{"formula": "cyclohexasulfur (sulfur)", "case": "+0.75% biaxial strain in the (0001) plane", "xc": "LDA", "hole effective mass (harmonic mean over directions) [mₑ]": 1.817, "E(ε) − E(0) [meV per atom]": 0.326, "average in-plane stress (tensile positive) [GPa]": 0.397}
{"formula": "CaHgGe", "sg": "P4/nmm, tetragonal", "xc": "HSE06", "remark": "doubtful: it includes the strain energy of another functional's geometry", "enthalpy of formation [eV/atom]": -0.39}
{"formula": "ZrAg5", "sg": "P4/mmm, tetragonal", "xc": "r²SCAN", "mean atomic volume [A^3/atom]": 18.1}
{"formula": "Nb5Mn", "sg": "P4/mmm", "case": "+2% uniaxial strain along [100]", "xc": "PBEsol", "mean density of states in a window of roughly ±0.2 eV centred on E_F [states/eV per atom]": 0.947, "E(ε) − E(0) [meV per atom]": 3.565, "uniaxial stress (tension positive) [GPa]": 3.680}
{"formula": "C8H9NSe", "sg": "P-1, triclinic", "case": "at 1.5 GPa", "xc": "HSE06+D3(BJ)", "calculated energy band gap [eV]": 2.78}
{"formula": "B11 TiAu", "case": "+0.8% uniaxial strain along [001]", "xc": "LDA", "mean atomic volume [A^3/atom]": 16.1, "observed": "unstrained TiAu (Pm-3m): volume = 17.23 Å³/atom (diffraction)"}
{"formula": "BaSrInSbO6", "sg": "F-43m", "xc": "HSE06", "calculated energy band gap [eV]": 2.82}
{"formula": "RbKCdO2", "sg": "I4mm, tetragonal", "case": "+1.5% biaxial strain in the (001) plane", "xc": "HSE06", "calculated minimum direct band gap [eV]": 2.992, "median optical transition energy [eV]": 7.857, "E(ε) − E(0) [meV per atom]": 0.814, "average in-plane stress (tensile positive) [GPa]": 0.552}
{"formula": "Ni3PdRu4Bi8", "sg": "P-3m1, trigonal", "xc": "PET-OMat-S (machine-learned potential)", "mean atomic volume [A^3/atom]": 20.9}
{"formula": "Na2LaSbTe3S", "sg": "Pm, monoclinic", "xc": "r2SCANh", "calculated energy band gap [eV]": 1.79}
{"formula": "Ag2Te3", "sg": "Fdd2", "case": "+1.8% shear strain between [001] and [100]", "xc": "PET-OMAD-S (machine-learned potential)", "E(ε) − E(0) [meV per atom]": 0.451, "shear stress τ [GPa]": 0.279}
{"formula": "lithium tantalate (LiTaO3)", "sg": "Cmmm, orthorhombic", "xc": "AM05", "calculated minimum direct band gap [eV]": 2.792, "observed": "LiTaO3 (R3c): smallest direct gap = 4.9 eV (298 K)"}